With HSE06, we obtain for a two-dimensional (2D) nanosheet of tungsten diselenide (WSe₂) a calculated bandgap of 2.01 eV.

With SevenNet-l3i5 (machine-learned potential), we obtain for Pt₃PdZr₄Si₄ (Pm) (remark: without LO-TO splitting) an ω_max(Γ) of 334 cm-1.

Calculations on Zn₃HgSe₄ (P3m1) with PBE yield a lowest q = 0 optical phonon frequency ν_opt (minus sign if imaginary) of 23.99 cm-1.

Calculations on IrPdGe (P6₃/mmc) (at a pressure of 16 GPa) with PET-MAD-S 1.6 (machine-learned potential) yield an average volume per atom of 13.6 Å3/atom.

With AM05, we obtain for Pd₄Pt (R3̄m) ([0001] axis strained uniaxially by -1%) a density of electronic states g(E) within roughly 0.2 eV on either side of the Fermi level of 1.986 states/eV per atom.

With LDA, we obtain for a two-dimensional (2D) nanosheet of W₃MoSe₈ an electron affinity χ of 3.81 eV.

Calculations on Al₈Co₃MgO₁₆ (P4̄m2) with PBE+U yield a maximum local spin moment of 2.700 Bohr magnetons.

Calculations on CdSnO2 (I4mm) (on the lattice of MgSnO2) with LDA (VWN) yield a calculated minimum direct band gap of 0.939 eV.

With PBEsol, we obtain for HfTaN (P31m) (same cell size and shape as TaNbN) a density of electronic states g(E) within roughly 0.2 eV on either side of the Fermi level of 0.394 states/eV per atom.

Calculations on zinc-blende GaAs (F-43m) (+3% uniaxial strain along [110]) with GFN1-xTB (tight binding) yield an average volume per atom of 24.4 Å3/atom. In the lab, unstrained GaAs (F-43m) shows a volume of 22.59 Å³/atom (diffraction).

Calculations on Fe₂Ni (P3̄m1) (same cell size and shape as NiAl₂) with PBEsol yield a density of electronic states g(E) within roughly 0.2 eV on either side of the Fermi level of 1.272 states/eV per atom, a mean magnitude of the group velocity on the Fermi surface of 2.293 10⁵ m/s, a spin polarization around the Fermi energy of -74.50 % and a maximum local spin moment of 2.839 Bohr magnetons.

With PBEsol, we obtain for GaSc₂YN₄ (I4/mmm) a hole effective mass (harmonic mean over directions) of 0.405 m₀.